DFT results

When hexagonal CrMoRu₆ intermetallic (space group P-6m2) is calculated with DFT (r2SCAN), the density of states within about 0.4 eV of the Fermi energy is 1.006 states/eV per atom, the isotropic shear modulus μ (Hill approximation) is 168.3 GPa, the VRH Young's modulus is 429.2 GPa, the ΔE_mix vs. P63/mmc CrRu₃ and P63/mmc MoRu₃ is 16.70 meV atom⁻¹, the ν_VRH is 0.275 and the polycrystalline longitudinal sound velocity is 6.846 km s⁻¹.

We ran DFT (r2SCAN) on triclinic ordered Zn₂.₅Cd₀.₅BPO₇ (space group P1) and found that its E_form is -2.13 eV atom⁻¹.

When a neutral V_Ta center in tetragonal Ta₄AlGe (tantalum aluminum germanide) (space group I422) (24-atom simulation cell) is calculated with optB88-vdW, the density of states within about 0.4 eV of the Fermi energy is 0.590 states/eV per atom.

When tetragonal Y₃Ru₂In intermetallic (space group P4/mmm) is calculated with DFT (r2SCAN), the E_form is -0.48 eV atom⁻¹.

Experiment gives ErPt (Pnma) a formation enthalpy of -237 kJ/mol (powder, direct synthesis calorimetry). We ran PET-OMat-S (machine-learned potential) on orthorhombic ErPt intermetallic (space group Pnma) and found that its E_form is -1.30 eV atom⁻¹.

We ran SG4 on an Ir_Rh center in orthorhombic YRuRh₂C (yttrium ruthenium rhodium carbide) (space group Cmmm) (1 of 12 replaced) (remark: doubtful: it includes the strain energy of another functional's geometry) and found that its substitutional energy is 0.27 eV.

When a neutral Y vacancy in NaYCoWO6 (space group P21) (40-atom cell) is calculated with DFT (r2SCAN), the cell spin magnetic moment is 15 μ_B and the largest on-site spin moment is 2.978 μ_B.

We ran rev-vdW-DF2 on a sheet of PtS2 (space group P63mc) (2 layers) and found that its theoretical minimum direct band gap is 1.383 eV.

We ran RS-DDH on Si substituting for Al in Cs2LiAlCl6 (space group Fm-3m) (1 in 4) and found that its theoretical maximum bandgap in the neighbourhood of the Fermi energy is 2.489 eV, its theoretical occupied-unoccupied gap is 2.353 eV, its cell spin magnetic moment is 1 μ_B and its largest on-site spin moment is 0.312 μ_B.

We ran LAK on a neutral Cu_Al center (8-fold site) in tetragonal Co₃CuAl₄ intermetallic (space group P4/mmm) (32-atom simulation cell) and found that its density of states within about 0.4 eV of the Fermi energy is 0.337 states/eV per atom.

We ran DFT (r2SCAN) on Au3Cu12Zn10Ag2 (space group C2/m) (close pair) and found that its shortest Ag–Ag distance is 2.677 Å.

When monoclinic RuBiAs (ruthenium bismuth arsenide) (space group P2₁/c) is calculated with vdW-DF2 (remark: doubtful: it includes the strain energy of another functional's geometry), the E_form is 0.11 eV atom⁻¹.

When a neutral V_Sb center (next to 4 Ga) in monoclinic InGa₄AlSb₆ (indium gallium aluminum antimonide) (space group P2) (vs. pure elements, 24 atoms/cell) is calculated with PET-OMat-S (machine-learned potential), the formation energy is 2.40 eV.

As measured, TlSbP2S6 (P21) has a band gap of 2.34 eV (powder, diffuse reflectance). We ran M06-SX on monoclinic TlSbP₂S₆ (space group P2₁) and found that its theoretical maximum bandgap in the neighbourhood of the Fermi energy is 3.150 eV and its theoretical occupied-unoccupied gap is 3.150 eV.

We ran DFT-PBEsol on an Y_Pd center in cubic palladium diselenide (1 of 8 replaced) and found that its density of states within about 0.4 eV of the Fermi energy is 0.575 states/eV per atom.

When Al substituting for Cd (site 1 of 5) in Cd5ZnSe6 (space group P1) (1 in 10) is calculated with BEEF-vdW (remark: doubtful: it includes the strain energy of another functional's geometry), the substitutional energy is 0.29 eV.